Calculated properties

Zn₈Mg₃Ca (space group Cm), neutral vacant zinc site (VZn) (site 3 of 4), 36-atom cell, from the pure elements by DFT-PBEsol -> ΔE_f 0.74 eV
ordered W₀.₄Mo₀.₆SSe (space group Cm) by vdW-DF2 (remark: doubtful) -> electron effective mass 0.68 m_0
KRhTe2 (space group R3m), (11-20) surface, 6.1 Å film by DFT-PBEsol -> IP 3.43 eV
Ag₂GeSSe₂ (space group Cmc2₁), silicon at the germanium position (SiGe), 1 in 6 by optPBE-vdW (remark: doubtful: it includes the strain energy of another functional's geometry) -> substitution energy -0.56 eV
Cr₂W (space group P6₃/mmc) by DFT-PBEsol -> E_form 0.07 eV per atom
BaCuSeF (space group P4/nmm) by HISS+SOC -> calculated band-gap energy 2.93 eV; vs experiment: band gap 3.0 eV (optical measurement)
P₂WO₈, nitrogen at the phosphorus position (NP) in a sheet, 1 in 6 by hybrid DFT (HSE06) (remark: doubtful) -> IP 11.00 eV
WTa₂(10-11) slab (space group P-3m1), 9.2 Å film by HISS -> electronic density of states near the Fermi level (within about 0.2 eV) 0.694 states/eV per atom
CuRhHf₄(110) slab (space group P4/mmm), 9.0 Å film by DFT (r2SCAN) -> electronic density of states near the Fermi level (within about 0.2 eV) 0.706 states/eV per atom
MgB₇ (magnesium heptaboride) (space group C2/m), lead at the boron position (PbB) (site 2 of 5), 1 in 56 by PET-OMat-S (machine-learned potential) -> substitution energy 6.41 eV
InSn₂SbSe₅ (space group Cmc2₁) by r²SCAN+rVV10 -> E_form -0.45 eV per atom
MoNb₂Zr(110) slab (space group P4/mmm), 9.1 Å film by r²SCAN+SOC -> work function φ 4.28 eV
Sr₃SiO₅ (tristrontium silicate) (space group P4/ncc), bismuth at the strontium position (BiSr) (6-fold site), 1 in 12 by SevenNet-0 (machine-learned potential) -> substitution energy 4.86 eV
Nb4AlGeC2 (space group P-6m2), Bi substituting for Ge, 25% Bi by DFT-PBEsol -> electronic density of states near the Fermi level (within about 0.4 eV) 0.435 states/eV per atom
Ta3WO6 (space group R3) by mBEEF -> electronic density of states near the Fermi level (within about 0.4 eV) 0.529 states/eV per atom
GaZnScO₄ (space group R3m), neutral vacant zinc site (VZn), 28-atom cell, from the pure elements by DFT-PBEsol -> ΔE_f 5.99 eV